Calculated properties

Li$_2$TlBiO$_4$ [I$\bar{4}$2m, tetragonal] by GAM (remark: doubtful: it relaxed to a cell whose proportions differ from the given one's by over 8%) → bulk elastic modulus 46 GPa
HfAuIn [F-43m] by DFT-PBEsol → wavenumber of the lowest-lying optical phonon at the Brillouin zone centre (negative if imaginary) 138.0 1/cm, extraordinary minus ordinary refractive index 0.000
AgCuCdSiSe$_4$ [I$\bar{4}$, tetragonal], lattice parameters set to AgCuCdGeSe$_4$ values by vdW-DF3-opt1 (remark: doubtful: the gap is so narrow that the bands may be crossed or inverted) → calculated direct band gap 0.101 eV
BaLaAl$_2$Ge$_2$ [P$\bar{3}$m1, trigonal] by SCAN+rVV10 → density of electronic states g(E) within roughly 0.2 eV on either side of the Fermi level 0.401 states/eV per atom
AlBN2 [R3m], +0.75% shear strain between [1-100] and [0001] by DFT-r2SCAN → strain energy 0.192 meV/atom, shearing stress 0.999 GPa
lanthanum indate [P2$_1$/m, monoclinic] by DFT-PBEsol → Debye temperature from elastic constants 337.9 K
rhombohedral molybdenum disulfide, uniaxial strain ∥ [0001]: +3%, transverse dimensions constant by rev-vdW-DF2 → strain energy 1.508 meV/atom, uniaxial stress (+ tensile, − compressive) 1.091 GPa
CaMgAgAu [Cm, monoclinic] by DFT-HSE06 → calculated band gap E$_g$ 0.00 eV
W3Ge5As [C2] by optPBE-vdW → atomic volume 15.9 Å^3/atom
PbSc$_2$RuO$_6$ [R3, rhombohedral] by DFT-PBEsol → density of electronic states g(E) within roughly 0.2 eV on either side of the Fermi level 0.477 states/eV per atom, spin polarization near E$_F$ -98.10 %, Hill shear modulus 51.71 GPa, Young's modulus E in the Hill approximation 139.5 GPa, C$_{11}$ 242.3 GPa, C$_{12}$ 136.4 GPa
indium [R$\bar{3}$m, rhombohedral] by DFT-HSE06 → atomic volume 26.8 Å^3/atom; vs expt.: In (I4/mmm): volume = 26.02 Å³/atom (diffraction)
Ta$_3$Mo$_2$ [R$\bar{3}$m, rhombohedral] by rMS-RPBEl → atomic volume 16.8 Å^3/atom